Computed values

## Ca4MgSe5 (R-3m)
r2SCAN results
remark: without LO-TO splitting
maximum zone-center phonon frequency (no LO-TO splitting): 287 1/cm

## NaCdIrH6 (F-43m)
MACE-MPA-0 (machine-learned potential) results
remark: without LO-TO splitting
maximum zone-center phonon frequency (no LO-TO splitting): 2082 1/cm

## In<sub>2</sub>GaF<sub>5</sub> (#107)
rVV10 results
remark: without LO-TO splitting
maximum zone-center phonon frequency (no LO-TO splitting): 556 1/cm

## Mo2CuRh (P4/mmm)
PBEsol results
remark: without LO-TO splitting
maximum zone-center phonon frequency (no LO-TO splitting): 236 1/cm

## YGaSi<sub>2</sub> (#123)
PBEsol results
remark: without LO-TO splitting
maximum zone-center phonon frequency (no LO-TO splitting): 291 1/cm

## Mg<sub>2</sub>ZnO<sub>3</sub> (#129), +1.5% uniaxial strain along [100]
PBEsol results
remark: without LO-TO splitting
maximum zone-center phonon frequency (no LO-TO splitting): 639 1/cm

## SrC<sub>2</sub> (#136)
BEEF-vdW results
remark: without LO-TO splitting
maximum zone-center phonon frequency (no LO-TO splitting): 1884 1/cm
measured: SrC2 (I4/mmm): highest zone-centre phonon = 1850 cm⁻¹ (powder)

## Hf4TaW3Si4 (I-42m)
HSE06 results
remark: without LO-TO splitting
maximum zone-center phonon frequency (no LO-TO splitting): 380 1/cm

## Sr<sub>2</sub>Zn<sub>2</sub>O<sub>2</sub>SeTe (#156)
PET-OMat-S (machine-learned potential) results
remark: without LO-TO splitting
maximum zone-center phonon frequency (no LO-TO splitting): 560 1/cm

## Ag4Zn2InGa (Cmmm)
PBEsol results
remark: without LO-TO splitting
maximum zone-center phonon frequency (no LO-TO splitting): 178 1/cm

## beta-HfMo<sub>2</sub>O<sub>8</sub> (#15), +3% uniaxial strain along [100]
HISS results
remark: without LO-TO splitting
maximum zone-center phonon frequency (no LO-TO splitting): 1104 1/cm

## Al<sub>2</sub>TeSe<sub>4</sub> (#87)
r2SCAN results
remark: without LO-TO splitting
maximum zone-center phonon frequency (no LO-TO splitting): 419 1/cm